First-principles data

Q: What does r2SCAN give for a substitutional gallium impurity at the tin site (Ga(Sn)) in SnSb2Se2Te2 in R-3m (1/4 substitution)?
A: The lattice constant a is 4.248 Å, the lattice constant c is 38.04 Å, the mean distance from the doped site to its 6 nearest neighbours is 2.710 Å and the change in volume per atom is -1.165 %.

Task: estimate the CHGNet 0.3.0 (machine-learned potential) result for the (100) surface of TaVO4 in Cmmm (6.6 Å film).
Answer: surface energy 0.90 J/m2

As measured, bulk Sb2S3 (Pnma) has a smallest direct gap of 1.72 eV (single crystal, optical absorption).
Q: What does PBE+D3 give for a sheet of Sb2S3 in R-3m (3 layers)?
A: The computed smallest direct gap is 0.422 eV.

Q: What does Stillinger-Weber (force field) give for ordered CdS0.2Se0.4Te0.4 in R3m?
A: The lowest optical phonon at the zone centre (negative if imaginary) is 36.36 cm⁻¹.

Q: What does PBE give for a (0001)-oriented β-germanium nitride surface (slab thickness = 4.7 Å)?
A: The mean distance to the nearest neighbour is 1.815 Å, the distance between the film's outermost nuclei is 3.850 Å and the shortest distance between two atoms is 1.762 Å.

Q: What does vdW-DF give for a substitutional antimony impurity at the tellurium site (Sb(Te)) in ordered SnS1.5Te0.5 in P3m1 (1/4 substitution)?
A: The density of states within about 0.4 eV of the Fermi level is 0.251 states/eV per atom.

Task: estimate the PBE result for the (11-20) surface of Zn3SSeTe in P3m1 (6.1 Å film).
Answer: electron affinity 3.70 eV

Q: What does HSE06@PBE give for a neutral Ge-on-Sn antisite (site 2 of 2) in SnGe2N4 in Pm (28-atom cell)?
A: The computed widest gap near the Fermi level is 2.222 eV and the computed gap between filled and empty levels is 2.222 eV.

As measured, SnS2 (CdI2 type (C6), P-3m1) has a smallest direct gap of 2.88 eV (direct transition, optical absorption).
Q: What does HSEsol give for 4H-tin disulfide?
A: The computed smallest direct gap is 2.171 eV.

Task: estimate the PBE result for the scandium indium nitride Sc2InN3 in I4/mmm.
Answer: lattice constant a 3.236 Å and lattice constant c 13.84 Å

Q: What does PET-OMat-S (machine-learned potential) give for a neutral vacancy on the carbon sublattice (V(C)) (next to 1 Si) in ZrSiC2 in R3m ((0001) biaxial strain ε = +3.6% (indexed on the ordered crystal's axes), 28 atoms per cell, elemental reference states)?
A: The formation energy is 0.72 eV.

Experiment gives Bi2Te3 (R-3m) an electron affinity of 5.2 eV.
Q: What does PBE0@PBE give for a 2D form of Bi2Te3 (bismuth telluride) in R-3m (3-layer stack)?
A: The electron affinity is 4.09 eV.

Q: What does LDA give for a 2D form of InS (indium monosulfide) in C2/m (2-layer stack)?
A: The electron affinity is 4.20 eV.

Task: estimate the PBE+D3(BJ) result for O3I in P-1 (remark: doubtful).
Answer: formation energy -0.29 eV/atom

Task: estimate the HSE06@PBE result for ordered In0.75Al0.25P0.75Sb0.125As0.125 in Cm.
Answer: computed band gap 1.25 eV

Experiment gives bulk SiO2 (P42/mnm) an optical gap of 8.75 eV (single crystal, 290 K, optical absorption threshold).
Q: What does BLYP give for a (100)-oriented α-cristobalite silica surface in P41212 (slab thickness = 12.7 Å)?
A: The computed smallest direct gap is 2.346 eV.